Task: estimate the HSE06 result for Zn₂Co₃MoS₈ (P4̄3m, no. 215).
Answer: calculated E_g 1.31 eV

Q: What does HSE06 give for Mg₃ZrB₆O₁₄ (Cm, no. 8)?
A: The calculated E_g is 5.47 eV.

Q: What does HSE06 give for Tl₆IrO₁₂ (R3̄, no. 148)?
A: The calculated E_g is 0.74 eV.

Task: estimate the r²SCAN result for Mn(N₂H₄)(SO₄) (Pccn, no. 56).
Answer: calculated E_g 3.28 eV

Task: estimate the r²SCAN result for ZrNbFe₄ (F4̄3m, no. 216).
Answer: calculated E_g 0.00 eV

Q: What does HSE06 give for GaTcO₄ (I4₁md, no. 109)?
A: The calculated E_g is 0.00 eV.

Task: estimate the r2SCAN+rVV10 result for Zn₃NiTe₅ (Cmc2₁, no. 36).
Answer: calculated E_g 0.00 eV

Task: estimate the DD-r2SCANH result for Na3VO4 (P63mc).
Answer: calculated E_g 7.97 eV

Q: What does HSE06 give for 1T-Sc₂CCl₂?
A: The calculated E_g is 1.67 eV.

Task: estimate the HSE06 result for Ca₂Fe₂TaN₅ (P2₁, no. 4).
Answer: calculated E_g 2.43 eV

Q: What does HSE06 give for Rb₂PdCr₂Te₄ (Fmmm, no. 69)?
A: The calculated E_g is 1.21 eV.

Q: What does HSE06 give for YNbO4 (I41/amd)?
A: The calculated E_g is 5.69 eV.
Measurements on YNbO4 (monoclinic fergusonite, C2/c) find a band gap of 4.55 eV (powder, UV-vis diffuse reflectance).

Task: estimate the r²SCAN result for Y₂Zn₂O₅ (P3̄m1, no. 164).
Answer: calculated E_g 3.03 eV

Task: estimate the HSE06 result for KTlBiF6 (P21/c).
Answer: calculated E_g 2.63 eV

Q: What does r²SCAN give for GdGaO2 (P21)?
A: The calculated E_g is 0.00 eV.

Task: estimate the GW (G0W0@r2SCAN) result for nitratine (NaNO3) (R-3c).
Answer: calculated E_g 7.72 eV

Q: What does HSE06 give for carbon dioxide phase III?
A: The calculated E_g is 8.28 eV.

Task: estimate the HSE06 result for SrAlC2 (R-3m).
Answer: calculated E_g 1.50 eV

Q: What does r²SCAN give for BaMn₂Cu₃GeAs₂ (P4mm, no. 99)?
A: The calculated E_g is 0.00 eV.

Task: estimate the r2SCAN+rVV10 result for ZnIn₂SnO₆ (Ibca, no. 73).
Answer: calculated E_g 1.39 eV

Q: What does HSE06 give for Ca5P3 (P63/mcm)?
A: The calculated E_g is 0.00 eV.

Task: estimate the r2SCAN+rVV10 result for Ge2Se5 (I41cd).
Answer: calculated E_g 1.90 eV

Task: estimate the r2SCAN+rVV10 result for AlTiS₃ (C2/m, no. 12).
Answer: calculated E_g 0.00 eV

Q: What does HSE06 give for K₂I₃Cl (R3̄m, no. 166)?
A: The calculated E_g is 2.31 eV.

Task: estimate the r²SCAN result for In8C (R-3m).
Answer: calculated E_g 0.00 eV

Task: estimate the HSE06 result for Rb₄Ag₄BrF₁₅ (Cm, no. 8).
Answer: calculated E_g 2.56 eV

Task: estimate the r²SCAN result for La₂Be₂GaGe (P6₃mc, no. 186).
Answer: calculated E_g 0.00 eV

Task: estimate the HSE06 result for BiIr₂O₆ (P3̄1m, no. 162).
Answer: calculated E_g 0.76 eV

Task: estimate the r²SCAN result for BeB12N2 (R-3m).
Answer: calculated E_g 3.11 eV

Q: What does G0W0 with spin-orbit coupling give for Tl4SnS4 (P2/m)?
A: The calculated E_g is 1.33 eV.
Experimentally, Tl4SnS4 (monoclinic) has a band gap of 1.31 eV.

Q: What does r2SCANh give for MgCN₂ (magnesium cyanamide) (R3̄m, no. 166)?
A: The calculated E_g is 5.07 eV.

Q: What does B3LYP give for Ir₂WO₆ (P4₂/mnm, no. 136)?
A: The calculated E_g is 1.08 eV.